crystal, symmetry, case, functional, remark, volume [Å³ per atom], experimental value
KLiZnO2, C2/m, +3.6% uniaxial strain along [001], GGA-PBEsol, -, 13, -
hexagonal Ti4RuAlC2, P-6m2, -, PET-OMat-S (machine-learned potential), -, 13, -
monoclinic PbSnMgTe3, C2, -, r²SCAN, -, 31, -
monoclinic PdNiGe2, P2_1/m, -, PET-MAD-S 1.6 (machine-learned potential), -, 15, -
tetragonal BaLa2CdS5, I4/mcm, -, GGA-PBEsol, -, 25, -
PtRh3Al, Imm2, -, optPBE-vdW, -, 14, -
orthorhombic BiAlPAs, Pmm2, -, MACE-MPA-0 (machine-learned potential), -, 27, -
CO2, Pnma, -, HSE06+D3, doubtful: two programs disagree under rVV10, 15, "CO2 (Pa-3): volume 14.82 Å³/atom (150 K, diffraction)"
orthorhombic Ga6AlPSb6, Imm2, -, HSE, -, 28, -
orthorhombic In7Zn5, Pmm2, -, r²SCAN, -, 21, -
orthorhombic Mn3Co5, Pmm2, +3% biaxial strain in the (001) plane, GGA-PBEsol, -, 10, -
tetragonal ordered RhIn0.2Al0.8, P4/mmm, -, r2SCAN+SOC, -, 14, -
PbHgZnTe3, I4mm, at 4 GPa, PET-MAD-S 1.6 (machine-learned potential), -, 27, -
rutile SnO2, P42/mnm, -, HSE, -, 12, volume 11.97 Å³/atom (diffraction)
rhombohedral CH6F6N3Sb, R-3m, -, r2SCAN+D4, -, 10, -
orthorhombic Ga3AlNP3, Pmm2, -, PET-OMat-S (machine-learned potential), -, 18, -